Relaxed structures from a DFT study of interstitial Cu in GaSb (F-43m)

They can include metastable forms, forms that only their symmetry keeps from distorting, and reference structures, such as a clean host or a free molecule. Many lattices were held, and may come from another functional.

A supercell with the defect (1 Cu, 32 Ga and 32 Sb atoms, charge +1), relaxed in r2SCAN:
65
Lattice="0 12.2716 0 -12.2716 0 0 0 0 12.2716" pbc="T T T"
Ga -6.083 0.012 0.011
Ga -0.026 0.018 0.018
Ga -9.219 3.092 0.017
Ga -3.075 3.07 0.002
Ga -0.004 6.138 0.002
Ga -9.222 9.151 0.015
Sb -10.729 1.528 1.527
Sb -7.673 4.614 1.539
Sb -1.526 4.592 1.531
Sb -4.568 7.639 1.503
Sb -1.545 10.742 1.539
Sb -4.609 1.559 1.558
Sb -10.765 7.675 1.561
Sb -7.654 10.722 1.61
Ga -9.22 0.017 3.093
Ga -3.074 0.001 3.071
Ga -12.265 3.059 3.061
Ga -6.155 3.084 3.084
Ga -9.206 6.139 3.072
Ga -3.053 6.121 3.07
Ga -6.064 9.131 3.078
Ga -0.017 9.223 3.086
Sb -7.673 1.54 4.613
Sb -1.525 1.531 4.593
Sb -10.736 4.593 4.593
Sb -4.598 4.603 4.602
Sb -7.665 7.666 4.598
Sb -1.534 7.667 4.603
Sb -10.741 10.743 4.612
Sb -4.598 10.734 4.599
Ga -0.003 0.001 6.14
Ga -9.206 3.071 6.14
Ga -3.053 3.07 6.121
Ga -6.13 6.136 6.135
Ga -0.001 6.121 6.122
Ga -9.195 9.208 6.123
Ga -3.069 9.197 6.136
Ga -6.14 12.264 6.124
Sb -4.568 1.505 7.637
Sb -10.705 7.638 7.637
Sb -10.763 1.561 7.675
Sb -7.665 4.6 7.665
Sb -1.534 4.603 7.666
Sb -4.603 7.671 7.67
Sb -7.665 10.734 7.664
Sb -1.531 10.734 7.664
Ga -6.063 3.08 9.13
Ga -0.013 9.129 9.129
Ga -9.221 0.014 9.152
Ga -0.016 3.085 9.223
Ga -9.195 6.123 9.208
Ga -3.07 6.134 9.196
Ga -6.136 9.203 9.204
Ga -3.054 12.264 9.208
Sb -1.544 1.541 10.742
Sb -7.652 1.613 10.72
Sb -10.74 4.613 10.742
Sb -4.598 4.6 10.733
Sb -7.665 7.665 10.734
Sb -1.53 7.663 10.731
Sb -10.82 10.721 10.722
Sb -4.591 10.732 10.731
Cu -8.392 11.456 11.453
Ga -6.14 6.124 12.264
Ga -3.052 9.205 12.263

A supercell with the defect (1 Cu, 108 Ga and 108 Sb atoms, charge +1), relaxed in r2SCAN:
217
Lattice="0 18.4074 0 -18.4074 0 0 0 0 18.4074" pbc="T T T"
Ga -12.218 0.012 0.01
Ga -6.133 0.003 0.001
Ga -0.031 0.022 0.023
Ga -15.36 3.099 0.021
Ga -3.077 3.077 0.006
Ga -12.274 6.142 -0.002
Ga -6.136 6.137 -0.001
Ga -0.008 6.146 0.006
Ga -15.341 9.202 0.002
Ga -9.201 9.2 -0.002
Ga -3.069 9.205 0
Ga -6.132 12.269 0
Ga -15.356 15.282 0.012
Ga -3.074 15.343 0
Sb -16.876 1.536 1.537
Sb -4.605 1.537 1.537
Sb -13.809 4.618 1.542
Sb -7.671 4.602 1.535
Sb -1.536 4.604 1.536
Sb -16.877 7.674 1.538
Sb -10.737 7.669 1.533
Sb -4.6 7.667 1.534
Sb -13.806 10.734 1.534
Sb -7.662 10.728 1.531
Sb -1.536 10.738 1.536
Sb -10.709 13.779 1.512
Sb -4.602 13.804 1.534
Sb -7.666 16.874 1.534
Sb -1.55 16.875 1.544
Sb -10.737 1.556 1.555
Sb -16.9 13.802 1.56
Sb -13.796 16.859 1.613
Ga -15.362 0.021 3.098
Ga -3.077 0.007 3.076
Ga -12.288 3.084 3.081
Ga -6.137 3.071 3.07
Ga -0.006 3.074 3.074
Ga -15.346 6.146 3.076
Ga -9.203 6.137 3.067
Ga -3.068 6.137 3.071
Ga -12.27 9.201 3.069
Ga -6.131 9.199 3.069
Ga -0.003 9.206 3.071
Ga -15.336 12.265 3.069
Ga -9.188 12.256 3.071
Ga -3.07 12.272 3.069
Ga -12.205 15.269 3.091
Ga -6.133 15.339 3.069
Ga -0.018 15.354 3.086
Ga -9.199 18.403 3.068
Sb -13.809 1.542 4.616
Sb -7.672 1.535 4.603
Sb -1.536 1.536 4.605
Sb -16.875 4.603 4.604
Sb -10.737 4.605 4.605
Sb -4.603 4.602 4.603
Sb -13.806 7.672 4.605
Sb -7.67 7.669 4.602
Sb -1.536 7.67 4.604
Sb -16.876 10.738 4.604
Sb -10.736 10.734 4.601
Sb -4.602 10.736 4.602
Sb -13.811 13.8 4.608
Sb -7.667 13.803 4.601
Sb -1.541 13.803 4.609
Sb -16.883 16.876 4.617
Sb -10.735 16.875 4.605
Sb -4.605 16.873 4.605
Ga -12.275 -0.001 6.14
Ga -6.137 0.001 6.136
Ga -0.008 0.007 6.145
Ga -15.346 3.076 6.144
Ga -9.204 3.07 6.136
Ga -3.069 3.072 6.137
Ga -12.272 6.139 6.138
Ga -6.135 6.137 6.135
Ga -0.003 6.137 6.136
Ga -15.34 9.205 6.137
Ga -9.201 9.202 6.136
Ga -3.069 9.205 6.136
Ga -12.266 12.266 6.138
Ga -6.134 12.27 6.136
Ga -0.001 12.272 6.138
Ga -15.34 15.343 6.141
Ga -9.199 15.335 6.137
Ga -3.072 15.342 6.14
Sb -16.876 1.536 7.674
Sb -10.737 1.532 7.668
Sb -4.6 1.533 7.668
Sb -13.805 4.604 7.672
Sb -7.669 4.602 7.669
Sb -1.535 4.602 7.671
Sb -16.873 7.667 7.668
Sb -10.737 7.67 7.67
Sb -4.602 7.669 7.67
Sb -13.805 10.736 7.67
Sb -7.669 10.736 7.669
Sb -1.534 10.736 7.67
Sb -16.873 13.804 7.67
Sb -10.735 13.802 7.668
Sb -4.603 13.804 7.671
Sb -13.805 16.873 7.673
Sb -7.669 16.872 7.669
Sb -1.537 16.873 7.673
Ga -15.341 0.002 9.201
Ga -9.2 0 9.2
Ga -3.069 0.001 9.205
Ga -12.269 3.069 9.2
Ga -6.13 3.071 9.198
Ga -0.002 3.071 9.205
Ga -15.338 6.137 9.204
Ga -9.201 6.137 9.201
Ga -3.068 6.137 9.203
Ga -12.269 9.205 9.202
Ga -6.134 9.203 9.202
Ga -0.001 9.199 9.199
Ga -15.339 12.269 9.2
Ga -9.201 12.269 9.202
Ga -3.068 12.27 9.202
Ga -12.268 15.336 9.198
Ga -6.136 15.338 9.203
Ga -0.001 15.338 9.201
Sb -13.805 1.533 10.734
Sb -7.66 1.53 10.729
Sb -1.535 1.535 10.739
Sb -16.874 4.602 10.739
Sb -10.735 4.6 10.734
Sb -4.601 4.602 10.737
Sb -13.804 7.669 10.736
Sb -7.668 7.669 10.736
Sb -1.534 7.668 10.737
Sb -16.87 10.728 10.73
Sb -10.736 10.737 10.737
Sb -4.601 10.736 10.737
Sb -13.799 13.8 10.731
Sb -7.669 13.803 10.737
Sb -1.533 13.803 10.736
Sb -16.873 16.873 10.735
Sb -10.732 16.866 10.73
Sb -4.602 16.871 10.736
Ga -6.131 0 12.268
Ga -15.333 3.07 12.266
Ga -9.186 3.073 12.255
Ga -3.068 3.07 12.271
Ga -12.265 6.139 12.263
Ga -6.133 6.138 12.269
Ga 0.001 6.137 12.271
Ga -15.338 9.2 12.268
Ga -9.199 9.204 12.267
Ga -3.068 9.202 12.269
Ga -12.269 12.269 12.269
Ga -6.134 12.269 12.268
Ga -0.002 12.257 12.256
Ga -15.334 15.338 12.253
Ga -9.201 15.337 12.269
Ga -3.07 15.335 12.266
Ga -12.266 18.405 12.253
Ga 0 18.403 12.266
Sb -10.708 1.514 13.779
Sb -4.6 1.532 13.805
Sb -16.895 1.557 13.804
Sb -13.808 4.609 13.8
Sb -7.665 4.6 13.803
Sb -1.537 4.606 13.806
Sb -16.873 7.669 13.805
Sb -10.732 7.666 13.8
Sb -4.602 7.67 13.805
Sb -13.799 10.728 13.801
Sb -7.669 10.737 13.804
Sb -1.533 10.734 13.804
Sb -16.849 13.778 13.78
Sb -10.736 13.803 13.804
Sb -4.6 13.802 13.803
Sb -13.797 16.867 13.793
Sb -7.662 16.866 13.8
Sb -1.539 16.876 13.801
Ga -15.352 0.011 15.284
Ga -3.072 0 15.343
Ga -12.201 3.096 15.269
Ga -6.132 3.069 15.337
Ga -15.338 6.142 15.342
Ga -9.196 6.139 15.333
Ga -3.07 6.139 15.34
Ga -12.266 9.196 15.333
Ga -6.135 9.204 15.336
Ga -0.001 9.201 15.337
Ga -15.334 12.252 15.336
Ga -9.201 12.269 15.337
Ga -3.071 12.265 15.334
Ga -12.269 15.336 15.337
Ga -6.129 15.336 15.335
Ga -0.027 15.268 15.27
Ga -9.184 18.404 15.335
Ga -0.014 3.084 15.356
Sb -7.666 1.534 16.874
Sb -1.548 1.542 16.877
Sb -13.791 1.617 16.859
Sb -16.881 4.618 16.877
Sb -10.732 4.609 16.876
Sb -4.604 4.604 16.873
Sb -13.805 7.673 16.873
Sb -7.668 7.669 16.872
Sb -1.537 7.672 16.874
Sb -16.874 10.734 16.874
Sb -10.733 10.728 16.867
Sb -4.602 10.736 16.873
Sb -13.8 13.791 16.868
Sb -7.662 13.8 16.867
Sb -1.541 13.799 16.878
Sb -16.958 16.858 16.861
Sb -10.725 16.867 16.866
Sb -4.605 16.873 16.874
Cu -14.531 17.596 17.593
Ga -9.198 3.069 18.402
Ga -12.267 12.253 18.403
Ga -0.002 12.265 18.403
Ga -9.184 15.338 18.402

A supercell with the defect (1 Cu, 32 Ga and 32 Sb atoms, charge +1), relaxed in HSE06 with r2SCAN's correction to the forces for the k-mesh:
65
Lattice="0 12.2056 0 -12.2056 0 0 0 0 12.2056" pbc="T T T"
Ga -6.036 0.027 0.025
Ga -0.019 0.013 0.014
Ga -9.168 3.07 0.015
Ga -9.183 9.084 0.028
Sb -10.675 1.52 1.521
Sb -7.63 4.583 1.528
Sb -1.52 4.571 1.525
Sb -4.545 7.598 1.496
Sb -1.531 10.683 1.529
Sb -4.569 1.557 1.558
Sb -10.713 7.618 1.558
Sb -7.611 10.661 1.6
Ga -12.201 3.046 3.047
Ga -9.169 0.014 3.071
Ga -6.118 3.068 3.07
Ga -9.151 6.1 3.057
Ga -3.039 6.091 3.055
Ga -6.032 9.084 3.062
Ga -0.017 9.169 3.069
Ga -3.05 12.204 3.057
Sb -7.631 1.528 4.584
Sb -1.52 1.526 4.572
Sb -10.679 4.571 4.571
Sb -4.575 4.582 4.581
Sb -7.625 7.627 4.575
Sb -1.529 7.627 4.58
Sb -10.683 10.682 4.584
Sb -4.573 10.676 4.574
Ga -9.152 3.056 6.102
Ga -3.039 3.055 6.091
Ga -6.099 6.106 6.105
Ga -0.003 6.09 6.09
Ga -9.148 9.158 6.091
Ga -3.054 9.15 6.105
Ga -6.106 12.198 6.091
Ga -0.006 12.203 6.102
Sb -4.546 1.497 7.597
Sb -10.712 1.559 7.621
Sb -7.625 4.576 7.625
Sb -1.529 4.582 7.626
Sb -10.65 7.598 7.596
Sb -4.581 7.634 7.632
Sb -7.629 10.681 7.624
Sb -1.525 10.678 7.625
Ga -9.182 0.028 9.088
Ga -6.032 3.065 9.082
Ga -3.054 6.106 9.15
Ga -0.014 9.083 9.081
Ga -0.019 3.07 9.171
Ga -9.148 6.091 9.158
Ga -6.107 9.159 9.159
Ga -3.04 12.2 9.159
Sb -1.532 1.529 10.683
Sb -7.608 1.603 10.66
Sb -10.682 4.583 10.682
Sb -4.573 4.576 10.675
Sb -7.628 7.623 10.679
Sb -1.523 7.625 10.675
Sb -10.758 10.658 10.66
Sb -4.57 10.679 10.679
Cu -8.319 11.364 11.363
Ga -3.051 3.056 12.204
Ga -6.106 6.09 12.199
Ga -0.006 6.1 12.203
Ga -3.038 9.157 12.199

A supercell with the defect (1 Cu, 32 Ga and 32 Sb atoms, charge +1), relaxed in PBEsol with r2SCAN's correction to the forces for the k-mesh:
65
Lattice="0 12.2541 0 -12.2541 0 0 0 0 12.2541" pbc="T T T"
Ga -6.082 0.017 0.015
Ga -0.022 0.014 0.017
Ga -9.208 3.087 0.018
Ga -3.068 3.065 0.002
Ga -0.004 6.132 0.002
Ga -9.208 9.143 0.017
Sb -10.713 1.522 1.525
Sb -7.663 4.608 1.536
Sb -1.522 4.586 1.53
Sb -4.555 7.618 1.493
Sb -1.543 10.728 1.537
Sb -4.602 1.56 1.558
Sb -10.751 7.665 1.56
Sb -7.642 10.706 1.61
Ga -9.206 0.015 3.088
Ga -3.069 0.004 3.067
Ga -12.245 3.053 3.055
Ga -6.148 3.082 3.081
Ga -9.192 6.133 3.067
Ga -3.046 6.11 3.067
Ga -6.049 9.108 3.067
Ga -0.019 9.211 3.082
Sb -7.661 1.535 4.606
Sb -1.525 1.532 4.588
Sb -10.718 4.585 4.585
Sb -4.593 4.599 4.597
Sb -7.656 7.659 4.592
Sb -1.533 7.656 4.597
Sb -10.728 10.728 4.607
Sb -4.591 10.714 4.587
Ga -0.005 0.003 6.132
Ga -9.191 3.066 6.132
Ga -3.05 3.069 6.113
Ga -6.123 6.129 6.128
Ga -0.002 6.109 6.11
Ga -9.182 9.2 6.115
Ga -3.065 9.185 6.129
Ga -6.131 12.239 6.111
Sb -4.555 1.492 7.619
Sb -10.683 7.619 7.619
Sb -10.751 1.562 7.663
Sb -7.654 4.592 7.656
Sb -1.533 4.599 7.656
Sb -4.598 7.662 7.661
Sb -7.658 10.723 7.658
Sb -1.528 10.718 7.657
Ga -9.21 0.019 9.144
Ga -6.049 3.067 9.109
Ga -0.007 9.109 9.11
Ga -0.018 3.083 9.21
Ga -9.179 6.114 9.199
Ga -3.065 6.13 9.185
Ga -6.13 9.194 9.193
Ga -3.049 12.244 9.199
Sb -1.539 1.537 10.727
Sb -7.643 1.613 10.705
Sb -10.727 4.607 10.727
Sb -4.591 4.589 10.714
Sb -7.656 7.658 10.721
Sb -1.529 7.658 10.718
Sb -10.803 10.703 10.703
Sb -4.593 10.721 10.72
Cu -8.384 11.444 11.443
Ga -6.132 6.111 12.241
Ga -3.051 9.198 12.245
